Simulation summary

1. Hf$_{2}$PtSe$_{3}$Te$_{3}$ (space group Cm, #8), under uniaxial strain of +1.6% in the [100] direction: rev-vdW-DF2 V/N 27 A^3/atom
2. C$_{18}$H$_{14}$N$_{2}$S$_{4}$ (space group P2$_{1}$/c, #14): mTASK harmonic mean of the directional hole effective masses 5.015 m_0
3. Cu5Zn4Al (space group P4/mmm): PET-OMAD-S (machine-learned potential) elastic stiffness constant C$_{11}$ 123.8 GPa, elastic stiffness constant C$_{12}$ 124.1 GPa, elastic stiffness constant C$_{13}$ 116.6 GPa, elastic stiffness constant C$_{33}$ 134.6 GPa, elastic stiffness constant C$_{44}$ 89.63 GPa
4. CuPt-ordered GaP$_{0.5}$As$_{0.5}$, 1.5 GPa: r2SCAN meta-GGA minimum optical phonon frequency ω$_{min}$ at the Γ point (imaginary modes negative) 70.96 1/cm
5. cadmium metastannate (space group R$\bar{3}$, #148), R$\bar{3}$ site ordering, fraction of unlike pairs = 62%: r2SCAN meta-GGA V/N 13 A^3/atom
6. lead tin sulfide Pb$_{2}$SnS$_{3}$ (space group Pmmn, #59): DFT-LDA θ$_{D}$^el 254.2 K
7. ZrTaSTe$_{3}$ (space group P3m1, #156), biaxial ε$_{∥}$ = +3%, (0001) plane: r2SCAN+D3(BJ) unit-cell edge length a 3.845 Å, lattice constant c 13.00 Å, ρ$_{calc}$ 6.856 g cm⁻³, mean distance to the closest neighbouring atom 2.761 Å, distance from tellurium to the closest atom in its first coordination shell 2.843 Å, longest Te bond length in the first coordination shell 2.881 Å
8. intermetallic CaLi (space group Pm$\bar{3}$m, #221): LDA (VWN) density of states N(E) averaged over approximately E$_{F}$ ± 0.2 eV 0.995 states/eV per atom, mean Fermi velocity ⟨v$_{F}$⟩ 4.982 10⁵ m/s
9. silver cobalt titanium selenide Ag$_{2}$Co$_{2}$TiSe$_{6}$ (space group P$\bar{3}$1m, #162): MACE-MPA-0 (machine-learned potential) V/N 21 A^3/atom
10. intermetallic Pd$_{3}$Sn$_{7}$ (space group Im$\bar{3}$m, #229): r2SCAN meta-GGA V/N 23 A^3/atom
11. platinum(II) sulfide (space group P4$_{2}$/m, #84): PET-OMat-S (machine-learned potential) V/N 18 A^3/atom; vs lab value: PtS (P42/mmc): volume 18.36 Å³/atom (diffraction)
12. lead diselenide (space group Fm$\bar{3}$m, #225): HSE06 hybrid DFT theoretical energy gap 0.0 eV
13. ordered Mg$_{0.2}$Cd$_{0.4}$Zn$_{0.4}$O (space group I$\bar{4}$m2, #119): vdW-DF2 m$_{e}$* 0.15 m_0
14. intermetallic Co$_{3}$NiAl$_{2}$ (space group Cm, #8): OFR2 (remark: doubtful: it includes the strain energy of another functional's geometry) enthalpy of formation -0.2 eV atom⁻¹
15. RaSb2O6 (space group P-31m), +1.5% biaxial strain in the (0001) plane: HSE06 hybrid DFT V/N 17 A^3/atom
16. InGa$_{3}$NAs$_{3}$ (space group P3m1, #156): DFT (PBEsol) density of states N(E) averaged over approximately E$_{F}$ ± 0.2 eV 0.113 states/eV per atom
17. TiSi$_{2}$O$_{6}$ (space group C2, #5), uniaxially strained by +3.6% along [010], zero transverse strain: r2SCAN meta-GGA harmonic mean of the directional hole effective masses 2.774 m_0
18. rubidium chromium sulfide RbCr$_{5}$S$_{8}$ (space group C2/m, #12), biaxial ε$_{∥}$ = +1.5%, (001) plane: PBEsol+DMFT long-time d-shell moment in the paramagnet (maximum over sites) 3.089 μ_B, largest unscreened (instantaneous) d-shell local moment 3.305 μ_B
19. Ti2Au3 (space group Cmcm): DFT (PBEsol) density of states N(E) averaged over approximately E$_{F}$ ± 0.2 eV 0.664 states/eV per atom, DOS spin polarization near E$_{F}$ 28.78 %, highest spin moment of any atom 0.451 μ_B
20. ordered CdSe$_{0.2}$Te$_{0.8}$ (space group I$\bar{4}$, #82): r2SCAN meta-GGA harmonic mean of the directional hole effective masses 0.211 m_0
21. intermetallic Fe$_{3}$Cu (space group Pm$\bar{3}$m, #221): PBEsol+SOC density of states N(E) averaged over approximately E$_{F}$ ± 0.2 eV 1.020 states/eV per atom, highest spin moment of any atom 1.986 μ_B, magnitude of the largest atomic orbital magnetic moment 0.044 μ_B
22. rubidium magnesium calcium fluoride Rb$_{2}$MgCaF$_{6}$ (space group Fm$\bar{3}$m, #225): r2SCAN meta-GGA B$_{0}$ 67 GPa
23. ordered In$_{0.5}$Al$_{0.5}$P$_{0.5}$As$_{0.5}$ (space group P3m1, #156): MGGAC theoretical energy gap 1.9 eV
24. intermetallic DyNiAl$_{2}$ (space group Cmcm, #63): HSE06 hybrid DFT theoretical energy gap 0.0 eV